| formula | space group | case | theory | remark | highest zone-center phonon frequency [cm⁻¹] | measured |
|---|---|---|---|---|---|---|
| tetragonal Pd₃Sc₂Mg | No. 123 | +1.2% uniaxial strain along [110] | r2SCAN meta-GGA | without LO-TO splitting | 281 | - |
| tetragonal ZnCuAgSiSe₄ | No. 82 | - | DFT (PBEsol) | without LO-TO splitting | 392 | - |
| Hf2Si3C5 | I-4m2 | - | DFT (PBEsol) | without LO-TO splitting | 798 | - |
| tetragonal Cu₂MoTiGe₄ | No. 99 | - | PET-OMat-S (machine-learned potential) | without LO-TO splitting | 257 | - |
| trigonal ordered Cd₀.₃₇₅Hg₀.₂₅Zn₀.₃₇₅S | No. 156 | -3% biaxial strain in the (0001) plane | PET-MAD-S 1.6+D3(BJ) (machine-learned potential) | without LO-TO splitting | 357 | - |
| rhombohedral Mo₂Si₃C₅ | No. 160 | - | r2SCAN meta-GGA | without LO-TO splitting | 797 | - |
| tetragonal Al₂CuAuSe₄ | No. 82 | - | DFT (PBEsol) | without LO-TO splitting | 361 | - |
| hexagonal-diamond Ge | - | -1% uniaxial strain along [1-100] | MACE-MPA-0 (machine-learned potential) | without LO-TO splitting | 277 | unstrained Ge (4-layer polytype, P63/mmc): highest zone-centre phonon 299 cm⁻¹ (powder, Raman) |
| rhombohedral NiBa₃O₄ | No. 167 | +2.4% uniaxial strain along [11-20] | rigid-ion Morse (force field) | without LO-TO splitting | 630 | - |
| tetragonal TaNa₂FrO₄ | No. 121 | - | HISS | without LO-TO splitting | 869 | - |
| hexagonal CaHOI | No. 186 | at 1.5 GPa | r2SCAN meta-GGA | without LO-TO splitting | 3698 | - |
| cubic Ta₃Se | No. 223 | - | r2SCAN meta-GGA | without LO-TO splitting | 243 | - |